First-principles data

Task: estimate the r²SCANh result for TiBaO3 [C2221].
Answer: computed widest gap near the Fermi level 3.339 eV and computed gap between filled and empty levels 3.339 eV
Experiment gives TiBaO3 (tetragonal perovskite) a band gap of 3.2 eV (approximate value).

Task: estimate the DFT-HSE06 result for Al5InAs6 [P1].
Answer: computed widest gap near the Fermi level 2.106 eV and computed gap between filled and empty levels 2.106 eV

Q: What does DFT-HSE06 give for Bi substituting for Si in MgSiO3 post-perovskite [Cmcm] (1 in 6)?
A: The computed widest gap near the Fermi level is 3.402 eV and the computed gap between filled and empty levels is 0.000 eV.
Measurements on undoped MgSiO3 (enstatite, Pbca) find a band gap of 8.8 eV (300 K, normal-incidence specular reflectance).

Task: estimate the DFT-HSE06 result for GeBi4Te7 [P-3m1].
Answer: computed widest gap near the Fermi level 0.964 eV and computed gap between filled and empty levels 0.964 eV
In the lab, it shows a band gap of 0.17 eV (layered, alternating Bi2Te3 quintuple and GeBi2Te4 septuple layers, PbBi4Te7 type, single crystal, 23 K, ARPES).

Task: estimate the BEEF-vdW result for Al on the Ga site (Al_Ga) in perovskite GaYO3 (substituted fraction x = 1/8).
Answer: computed widest gap near the Fermi level 4.360 eV and computed gap between filled and empty levels 4.360 eV

Q: What does DFT-HSE06 give for neutral interstitial H (H_i) in PdIrBaO6 [P312] (supercell size: 27 atoms)?
A: The computed widest gap near the Fermi level is 1.244 eV, the computed gap between filled and empty levels is 1.244 eV, the net spin moment of the cell is 8 μB and the largest spin moment on one atom is 1.322 μB.

Q: What does DFT-PBEsol give for GaAl3P2As2 [P-4m2]?
A: The computed widest gap near the Fermi level is 1.381 eV and the computed gap between filled and empty levels is 1.381 eV.

Q: What does HSE12 give for a neutral Sn vacancy (V_Sn) (site 2 of 4) in ordered Sn0.5Ge0.5Se [Cm] (supercell size: 48 atoms) (remark: doubtful: the cells may differ in a second way, such as a distortion that only some of them made, so their differences needn't come from the stated change)?
A: The computed widest gap near the Fermi level is 0.288 eV.

Task: estimate the HISS result for S substituting for O in RbLiO [Pnma] (1 in 8).
Answer: computed widest gap near the Fermi level 4.307 eV and computed gap between filled and empty levels 4.307 eV

Q: What does DFT-HSE06 give for a neutral S vacancy (V_S) (next to 1 Cd and 3 Zn) in Zn2Cd4S3Se3 [Cm] (supercell size: 36 atoms)?
A: The computed widest gap near the Fermi level is 2.149 eV and the computed gap between filled and empty levels is 2.149 eV.

Q: What does DFT-PBEsol give for Ga on the Te site (Ga_Te) (site 3 of 5) in In7Te10 [R32] (substituted fraction x = 1/20)?
A: The computed widest gap near the Fermi level is 0.371 eV and the computed gap between filled and empty levels is 0.000 eV.

Q: What does DFT-PBEsol give for In on the Ge site (In_Ge) in MnK2GeF6 [R-3] (substituted fraction x = 1/4)?
A: The computed widest gap near the Fermi level is 1.209 eV and the computed gap between filled and empty levels is 0.000 eV.

Q: What does HISS give for a sheet of ZrS2Br2?
A: The computed widest gap near the Fermi level is 2.919 eV and the computed gap between filled and empty levels is 2.919 eV.

Q: What does DFT-HSE06 give for Si substituting for As (next to 4 In) in In3AlP2As2 [P3m1] (1 in 8)?
A: The computed widest gap near the Fermi level is 0.861 eV and the computed gap between filled and empty levels is 0.000 eV.

Q: What does B3LYP give for Pd on the Mo site (Pd_Mo) in 2H-MoS2 [P63/mmc] (substituted fraction x = 1/18) (remark: doubtful)?
A: The computed widest gap near the Fermi level is 0.528 eV and the computed gap between filled and empty levels is 0.528 eV.

Q: What does BLYP+D3(BJ) give for Na2HSI [P-1]?
A: The computed widest gap near the Fermi level is 3.562 eV and the computed gap between filled and empty levels is 3.562 eV.